DFT results

Compound, Space group, observed, Theory, Result
BiIn2Te4, I4/m, -, HSE06, theoretical direct gap E_g^dir 1.27 eV
GeNb₇S₁₆, P1̄, -, HSE06, theoretical direct gap E_g^dir 0.39 eV
SnIn₄Se₃S, Pa3̄, -, HSE06, theoretical direct gap E_g^dir 1.81 eV
Al₃CoO₆, R3̄, -, HSE06, theoretical direct gap E_g^dir 4.85 eV
KNbTe2, P31m, -, HSE06, theoretical direct gap E_g^dir 1.10 eV; theoretical band gap in the presence of spin-orbit coupling 0.86 eV
Re₂Ti₅O₁₄, P2₁/c, -, HSE06, theoretical direct gap E_g^dir 1.63 eV
BeSiN2, Pbam, -, HSE06, theoretical direct gap E_g^dir 6.77 eV
AlP, P63mc, AlP (F-43m): smallest direct gap = 3.62 eV (experimental value from Madelung's handbook), HSE06, theoretical direct gap E_g^dir 3.43 eV
Rb₄Ba₄TiNb₂WO₁₇, P1, -, HSE06, theoretical direct gap E_g^dir 5.05 eV; theoretical band gap in the presence of spin-orbit coupling 5.00 eV
Cd₄HgS₅, R3m, "Cd4HgS5 (phase not stated): density = 5.492 g/cm³ (orthorhombic, calculated from X-ray cell)", HSE06+D3, theoretical direct gap E_g^dir 1.58 eV; density 5.48 g/cc; ΔE vs. competing phases 4 meV/atom
GeMo₃O₈, P6₃mc, -, HSE06, theoretical direct gap E_g^dir 3.14 eV; theoretical band gap in the presence of spin-orbit coupling 3.13 eV; density 5.90 g/cc
AgSb4Te4F30, I-4, -, HSE06, theoretical direct gap E_g^dir 2.02 eV; theoretical band gap in the presence of spin-orbit coupling 2.04 eV
Sc2V3O6, C2/m, -, HSE06, theoretical direct gap E_g^dir 2.47 eV; density 4.70 g/cc; ΔE vs. competing phases 36 meV/atom
Ca5Ti2N6, C2/m, -, HSE06, theoretical direct gap E_g^dir 3.23 eV
MgSrSbF, R3̄m, -, HSE06, theoretical direct gap E_g^dir 1.99 eV
ZnSiTeO₆, P312, -, r2SCAN, theoretical direct gap E_g^dir 3.55 eV
IrSbS, Pca2₁, -, HSE06, theoretical direct gap E_g^dir 2.34 eV
AlLiNaCsO₃, C2/m, -, PBE0, theoretical direct gap E_g^dir 5.51 eV; density 3.63 g/cc
ZrHfI₈, P2/c, -, HSE06, theoretical direct gap E_g^dir 2.82 eV; theoretical band gap in the presence of spin-orbit coupling 2.47 eV
Ir₂Si₃S₃, R3̄, -, HSE06, theoretical direct gap E_g^dir 2.12 eV; theoretical band gap in the presence of spin-orbit coupling 1.76 eV
PaBa₂As₃, C2/m, -, HSE06, theoretical direct gap E_g^dir 1.26 eV
CrTe₃O₁₂, P2₁, -, HSE06, theoretical direct gap E_g^dir 2.89 eV; theoretical band gap in the presence of spin-orbit coupling 2.88 eV
MoSb₂O₈, P2₁, -, HSE06, theoretical direct gap E_g^dir 2.90 eV
TaBO₄, I4₁/amd, density = 7.86 g/cm³ (behierite), HSE06, theoretical direct gap E_g^dir 5.30 eV; density 8.04 g/cc; ΔE vs. competing phases -56 meV/atom
PaO(CO3)(OH), P21, -, HSE06, theoretical direct gap E_g^dir 3.93 eV
Ta₂O₅, P6₃/mmc, "Ta2O5 (Amm2): band gap = 4.0 eV (powder, diffuse reflectance); Ta2O5 (phase not stated): band gap = 4.2 eV (300 K); Ta2O5 (rhombic): density = 8.2 g/cm³", HSE06, theoretical direct gap E_g^dir 4.53 eV; theoretical band gap in the presence of spin-orbit coupling 4.35 eV; density 7.33 g/cc; ΔE vs. competing phases 30 meV/atom
Rb₁₅GaBF₄Br₁₅, R3m, -, HSE06, theoretical direct gap E_g^dir 4.88 eV; theoretical band gap in the presence of spin-orbit coupling 4.73 eV
LiK₃Si₄, Pnma, -, HSE06, theoretical direct gap E_g^dir 2.04 eV
Ca2VO4, Pbam, -, HSE06, theoretical direct gap E_g^dir 3.30 eV; density 3.91 g/cc; ΔE vs. competing phases 36 meV/atom
Na₂Ge₂O₅, P2₁/c, -, HSE06, theoretical direct gap E_g^dir 4.93 eV; theoretical band gap in the presence of spin-orbit coupling 4.93 eV
Hg₂GeO₄, Fddd, -, HSE06, theoretical direct gap E_g^dir 2.55 eV
Mo₅WMg₂Se₈, P1, -, HSE06, theoretical direct gap E_g^dir 2.08 eV; theoretical band gap in the presence of spin-orbit coupling 1.88 eV